DFT results

When a freestanding sheet of Hf1 S2 is calculated with HSE06, the computed band gap is 2.2 eV.
We ran LDA on a thin (11-20)-oriented layer of La1 Lu1 (t ≈ 11 Å, outermost La atoms replaced with Sc) and found that its computed band gap is 0.0 eV.
We ran PBEsol on a (010)-oriented surface of ordered Mg0.6Cd0.4O (Immm, orthorhombic) (film 8.9 angstroms in thickness) and found that its computed band gap is 1.6 eV.
We ran PBEsol on a (010)-oriented surface of Nb1 O5 V1 (Cm, monoclinic) (film 9.3 angstroms in thickness) and found that its computed band gap is 1.6 eV.
We ran HSEsol on a freestanding sheet of CdCl2-type CdBr2 (1 ML) and found that its computed band gap is 4.5 eV. As measured, bulk CdBr2 (R-3m) has a band gap of 4.47 eV.
When HfPtSi (Pnma) is calculated with LDA, the computed band gap is 0.0 eV.
We ran PBE0@PBE on a (010)-oriented surface of Cd1 Na2 Se4 Sn1 (C2/m, monoclinic) (film 8.0 angstroms in thickness) and found that its computed band gap is 3.1 eV.
We ran PBE0@PBE on Cd4 Hg1 Mg1 S6 (Cm, monoclinic) and found that its computed band gap is 2.7 eV.
When a freestanding sheet of In6 S1 Se5 (Cm, monoclinic) (1 ML) is calculated with PBE0@PBE, the computed band gap is 3.1 eV.
We ran HSE06@PBE on Si (P43212, tetragonal) and found that its computed band gap is 1.7 eV. Experimentally, Si (phase not stated) has a band gap of 1.17 eV (0 K, zero-temperature limit).
When a thin (100)-oriented layer of Co1 Rh1 (approximately 8 Å in thickness, {0001}-oriented in the parent hexagonal frame, aluminum in place of the outermost cobalt) is calculated with r²SCAN, the computed band gap is 0.0 eV.
When the (111) surface of CdH2 (Fm-3m) (11.7 Å film) is calculated with r²SCAN, the computed band gap is 0.0 eV.
When chalcopyrite CdSnAs2 (I-42d, tetragonal) is calculated with PBE+D3, the computed band gap is 0.0 eV. As measured, CdSnAs2 (I-42d) has a band gap of 0.26 eV (chalcopyrite).
When a freestanding sheet of Sb2 Se1 Te2 (Pm, monoclinic) (number of layers: 3) is calculated with PBE+D3(BJ), the computed band gap is 0.2 eV. Experimentally, bulk Sb2 Se1 Te2 (R-3m) has a band gap of 0.34 eV (296 K, optical transmission).
We ran PBEsol on the (11-20) surface of Pb2SSe (R-3m) (8.6 Å film) and found that its computed band gap is 1.3 eV. Measurements on bulk PbS0.5Se0.5 (alloy, Fm-3m) find a band gap of 0.33 eV (300 K).
We ran HSE06 on a (0001)-oriented surface of phenacite-type Ge3N4 (film 6.2 angstroms in thickness) and found that its computed band gap is 2.2 eV.
When a sheet of BiSbSTe2 (R3m) (1 layer) is calculated with r2SCAN+D3(BJ), the computed band gap is 1.1 eV.
We ran HSE06@PBE on tetragonal SrZrO3 (I4/mcm) and found that its computed band gap is 5.6 eV.
When the (010) surface of HfZr3O8 (Immm) (3.5 Å film) is calculated with PBEsol, the computed band gap is 0.0 eV.
We ran vdW-DF-C09 on a freestanding sheet of ordered MoSe0.5Te1.5 (Pmn21, orthorhombic) (1 ML) and found that its computed band gap is 1.2 eV.
We ran r²SCAN on ordered SnSe0.25S0.75 (Pm-3m, cubic) and found that its computed band gap is 0.0 eV. When SnSe0.25S0.75 (alloy, orthorhombic, Pnma) is measured, the smallest direct gap is 1.2 eV (film, UV-Vis transmission).
We ran HSEsol on a freestanding sheet of Ga1 Na1 O2 and found that its computed band gap is 1.8 eV.
We ran HSE03 on a freestanding sheet of In1 Te1 and found that its computed band gap is 2.0 eV.
We ran PBE+D3(BJ) on BeSiCTe (R3m) and found that its computed band gap is 0.0 eV.
We ran HSE06@PBE on a (010)-oriented surface of ordered Ga0.5Al0.5As (Cm, monoclinic) (film 6.0 angstroms in thickness) and found that its computed band gap is 0.8 eV.
We ran LDA on a sheet of MoPI (P63mc) (5 layers) and found that its computed band gap is 0.0 eV.
When a thin (110)-oriented layer of N2 Sc1 Y1 (thickness ≈ 10 Å, indexed as {100} in the underlying cubic cell) is calculated with HSE06, the computed band gap is 1.1 eV.
We ran LDA on a (001)-oriented surface of B1 YN (film 12.3 angstroms in thickness) (remark: doubtful: the gap is so narrow that the bands may be crossed or inverted) and found that its computed band gap is 0.1 eV. Measurements on bulk YN (Fm-3m) find a band gap of 1.5 eV.
When a (100)-oriented surface of Mg1 O6 Ta2 (P42/mnm, tetragonal) (film 9.5 angstroms in thickness) is calculated with revTPSS, the computed band gap is 3.5 eV. Experiment gives bulk Mg1 O6 Ta2 (P42/mnm) a band gap of 4.28 eV (absorption edge in optical transmission).
When BN (P-6m2) is calculated with HSE06, the computed band gap is 5.6 eV. In the lab, it shows an optical gap of 6.04 eV (deep-UV cryogenic micro-photoluminescence of the exciton).
We ran HSE06 on the (11-20) surface of Li5Cl3Br2 (R-3m) (5.4 Å film) and found that its computed band gap is 5.4 eV.
We ran WC on In2 N4 Sc1 Y1 (Pmm2, orthorhombic) and found that its computed band gap is 1.3 eV.